{"formula": "Pt5InSi", "sg": "P4/mmm", "xc": "PBEsol+SOC", "electron–phonon coupling constant λ": 0.30, "partial λ of the lowest three phonon branches relative to λ_tot [%]": 31, "Tc [K]": 0.00, "anisotropic superconducting transition temperature [K]": 0.00, "electronic heat capacity coefficient renormalised by electron-phonon coupling [mJ/(K² mol of formula units)]": 11, "N(EF) for both spins [per eV per atom]": 0.51}
{"formula": "Y8C3O", "sg": "R-3m, No. 166", "xc": "DFT (r2SCAN)", "electron–phonon coupling constant λ": 0.28, "partial λ of the lowest three phonon branches relative to λ_tot [%]": 11, "Tc [K]": 0.00, "anisotropic superconducting transition temperature [K]": 0.00, "electronic heat capacity coefficient renormalised by electron-phonon coupling [mJ/(K² mol of formula units)]": 19, "N(EF) for both spins [per eV per atom]": 0.51}
{"formula": "ZrGeSb", "sg": "P4/nmm", "xc": "DFT (r2SCAN)", "electron–phonon coupling constant λ": 0.37, "partial λ of the lowest three phonon branches relative to λ_tot [%]": 24, "Tc [K]": 0.15, "anisotropic superconducting transition temperature [K]": 0.16, "McMillan Tc [K]": 0.17, "Allen–Dynes Tc [K]": 0.17}
{"formula": "Ni3Sn4", "sg": "C2/m, No. 12", "xc": "DFT (r2SCAN)", "electron–phonon coupling constant λ": 0.26, "partial λ of the lowest three phonon branches relative to λ_tot [%]": 21, "Tc [K]": 0.00, "anisotropic superconducting transition temperature [K]": 0.00, "electronic heat capacity coefficient renormalised by electron-phonon coupling [mJ/(K² mol of formula units)]": 7.9, "N(EF) for both spins [per eV per atom]": 0.38}
{"formula": "CaPtSi3", "sg": "I4mm, No. 107", "xc": "DFT (r2SCAN)", "electron–phonon coupling constant λ": 0.51, "partial λ of the lowest three phonon branches relative to λ_tot [%]": 27, "Tc [K]": 1.7, "anisotropic superconducting transition temperature [K]": 1.8, "McMillan Tc [K]": 2.0, "Allen–Dynes Tc [K]": 2.0, "expt.": "superconducting temperature 2.3 K (from the heat capacity's onset, on a polycrystal with impurity phases)"}
{"formula": "LaPtAgAl2", "sg": "P4/nmm, No. 129", "xc": "DFT (r2SCAN)", "electron–phonon coupling constant λ": 0.57, "partial λ of the lowest three phonon branches relative to λ_tot [%]": 33, "Tc [K]": 1.4, "anisotropic superconducting transition temperature [K]": 1.4, "McMillan Tc [K]": 1.6, "Allen–Dynes Tc [K]": 1.7}
{"formula": "LaIr2", "sg": "Fd-3m", "xc": "DFT (r2SCAN)", "electron–phonon coupling constant λ": 0.27, "partial λ of the lowest three phonon branches relative to λ_tot [%]": 20, "Tc [K]": 0.00, "anisotropic superconducting transition temperature [K]": 0.00, "electronic heat capacity coefficient renormalised by electron-phonon coupling [mJ/(K² mol of formula units)]": 2.5, "N(EF) for both spins [per eV per atom]": 0.28, "expt.": "superconducting temperature 0.48 K"}
{"formula": "Pd3Se4", "sg": "Fd-3m, No. 227", "xc": "DFT (r2SCAN)", "electron–phonon coupling constant λ": 0.40, "partial λ of the lowest three phonon branches relative to λ_tot [%]": 27, "Tc [K]": 0.19, "anisotropic superconducting transition temperature [K]": 0.20, "McMillan Tc [K]": 0.25, "Allen–Dynes Tc [K]": 0.25}
{"formula": "TaMoN", "sg": "P4/nmm, No. 129", "xc": "DFT (r2SCAN)", "electron–phonon coupling constant λ": 0.41, "partial λ of the lowest three phonon branches relative to λ_tot [%]": 38, "Tc [K]": 0.48, "anisotropic superconducting transition temperature [K]": 5.7, "McMillan Tc [K]": 0.56, "Allen–Dynes Tc [K]": 0.56}
{"formula": "Pt6CuGa", "sg": "Fm-3m, No. 225", "xc": "PBEsol+SOC", "electron–phonon coupling constant λ": 0.62, "partial λ of the lowest three phonon branches relative to λ_tot [%]": 26, "Tc [K]": 2.0, "anisotropic superconducting transition temperature [K]": 2.5, "McMillan Tc [K]": 2.3, "Allen–Dynes Tc [K]": 2.3}
{"formula": "Zr10Ga6C", "sg": "P-31m, No. 162", "xc": "DFT (r2SCAN)", "electron–phonon coupling constant λ": 0.67, "partial λ of the lowest three phonon branches relative to λ_tot [%]": 22, "Tc [K]": 3.2, "anisotropic superconducting transition temperature [K]": 4.1, "McMillan Tc [K]": 3.6, "Allen–Dynes Tc [K]": 3.7}
{"formula": "ZrSnTe", "sg": "P4/nmm, No. 129", "xc": "DFT (r2SCAN)", "electron–phonon coupling constant λ": 0.12, "partial λ of the lowest three phonon branches relative to λ_tot [%]": 17, "Tc [K]": 0.00, "anisotropic superconducting transition temperature [K]": 0.00, "electronic heat capacity coefficient renormalised by electron-phonon coupling [mJ/(K² mol of formula units)]": 1.4, "N(EF) for both spins [per eV per atom]": 0.18}